r2SCAN+rVV10 predicts that cubic perovskite F$_3$LiSr has a ΔH$_f$ of -3.82 eV atom⁻¹.
rev-vdW-DF2 gives Br$_6$GeRb$_2$ (space group No. 225) a ΔH$_f$ of -1.12 eV atom⁻¹.
DFT-PBE predicts that B$_2$OScTi$_2$ (space group No. 65) has a shear modulus of 161.3 GPa and a Young's modulus E of 380 GPa.
G0W0 with spin-orbit coupling gives ordered Ba₀.₅Sr₀.₅HfO₃ (space group Imm2, #44) a calculated E$_{gap}$ of 6.02 eV.
r2SCAN+rVV10 predicts that K$_4$Ra$_2$SnAs$_4$ (potassium radium tin arsenide) (space group No. 36) has a ΔH$_f$ of -0.81 eV atom⁻¹.
DFT-HSE06 predicts that F$_6$RbSbTl$_2$ (space group No. 1) has a calculated minimum direct energy gap of 5.20 eV.
DFT-r2SCAN predicts that LiCr5S8 (space group C2/m) (remark: the magnetic order is undecided) has a maximum local moment m$_{max}$ of 3.05 μB, a magnetisation μ$_{0M}$ of 0.73 T, an absolute DOS spin polarization at E$_F$ of 100 % and a lowest energy among non-FM spin configurations, referenced to FM of 4 meV per magnetic atom.
LDA against the same mixture gives orthorhombic LuFeO3 (space group Pnma) (compare: mixture) a ΔE$_{LDA}$ vs. competing-phase mixture of 23 meV per atom.
DFT-r2SCAN gives Ni$_2$F$_7$ (nickel fluoride) (space group No. 139) a ΔH$_f$ of -1.64 eV atom⁻¹.
r2SCAN+U gives Cs$_2$Li$_3$Mn$_3$O$_8$ (cesium lithium manganese oxide) (space group No. 22) a calculated E$_{gap}$ of 0.80 eV.
a Pourbaix diagram (r2SCAN+rVV10, with tabulated energies of ions and oxides) predicts that BiLaOSe$_2$ (space group No. 129) has a peak proportion of atoms other than oxygen and hydrogen passing into solution or the gas phase in the −0.7 to 0.7 V window at pH 7 of 75 %, a volume ratio of oxygen-containing solid products to the parent phase at its least stable potential between −0.7 and 0.7 V at pH 7 of 0.0 and a maximum Pourbaix decomposition energy at pH 7 from −0.7 to 0.7 V of 0.54 eV atom⁻¹.
DFT-r2SCAN gives FeF$_3$ (ferric fluoride) (space group No. 65) an atomic volume of 15.4 Å3/atom. When FeF3 (R-3c) is measured, the volume is 12.98 Å³/atom (diffraction).
r2SCANh gives NaLiS (sodium lithium sulfide) (space group No. 215) a net magnetization of 0.00 μB per atom.
DFT-r2SCAN predicts that Li2PdF5 (space group C2/c) has a net magnetization of 0.00 μB per atom.
DFT-r2SCAN predicts that Cs2Mg4GeSb2 (space group I4/mmm) has an atomic volume of 31.2 Å3/atom.
r2SCAN+rVV10 predicts that RuSeTe (space group No. 31) has a volumetric mass density of 8.28 g/cc and an energy above the convex hull of competing phases of 27 meV per atom.
DFT-r2SCAN gives Cu$_2$NiSn$_3$S$_8$ (copper nickel tin sulfide) (space group No. 166) a ΔH$_f$ of -0.50 eV atom⁻¹.
HSEsol predicts that RaCd$_2$As$_2$ (radium cadmium arsenide) (space group No. 62) has a calculated E$_{gap}$ of 0.47 eV.
DFT-r2SCAN predicts that CsCaAs (cesium calcium arsenide) (space group No. 129) has a ΔH$_f$ of -1.06 eV atom⁻¹.
DFT-HSE06 gives cinnabar-type mercury(II) selenide (space group No. 154) a calculated minimum direct energy gap of 1.62 eV. When HgSe (F-43m) is measured, the band gap is 0.0 eV (zero-gap material).
DFT-PBE gives ScRuSi (scandium ruthenium silicide) (space group No. 189) a ΔH$_f$ of -0.91 eV atom⁻¹.
DFT-HSE06 gives AlVO$_4$ (aluminium orthovanadate) (space group No. 82) a calculated minimum direct energy gap of 5.19 eV.
r2SCAN+rVV10 gives Cs$_3$F$_3$S$_{10}$W$_5$ (space group No. 2) a bulk modulus B$_0$ of 37 GPa.
DFT-PBE gives Li$_2$BaS$_2$ (lithium barium sulfide) (space group No. 139) (NSP calculation) a calculated E$_{gap}$ of 2.01 eV.
DFT-r2SCAN gives KIr4B4 (space group P42/n) a net magnetization of 0.00 μB per atom.
DFT-r2SCAN predicts that L12 IrMn$_3$ (element: H) has a mean binding energy of hydrogen atoms occupying interstitial voids of -0.26 eV atom⁻¹, a volume expansion upon H insertion of 3.4 %, an energy of the H-filled structure relative to competing phases of 51 meV per atom, a magnitude of the volume change per added H atom of 1.9 Å^3 and an average binding energy E$_b$ of the hydrogen filling the structure of -0.26 eV.
DFT-r2SCAN predicts that La$_2$NiCrO$_6$ (lanthanum nickel chromium oxide) (space group No. 2) has a net magnetization of 0.40 μB per atom.
DFT-r2SCAN gives ScMoC$_2$ (scandium molybdenum carbide) (space group No. 194) a volumetric mass density of 5.93 g/cc, an energy above the convex hull of competing phases of 147 meV per atom, a cohesive energy E$_c$ of 6.53 eV atom⁻¹ and a DOS at the Fermi level of 0.36 per eV per atom.
DFT-r2SCAN gives CoMnF$_8$ (cobalt manganese fluoride) (space group No. 2) a net magnetization of 0.60 μB per atom.
r2SCAN+D4 predicts that AsCl$_4$N$_3$S$_{12}$ (space group No. 8) has a net magnetization of 0.00 μB per atom.
DFT-r2SCAN predicts that SrY$_2$S$_4$ (strontium yttrium sulfide) (space group No. 63) has a ΔH$_f$ of -2.45 eV atom⁻¹.
DFT-HSE06 gives BeBrH$_2$N (space group No. 20) a calculated E$_{gap}$ of 6.34 eV.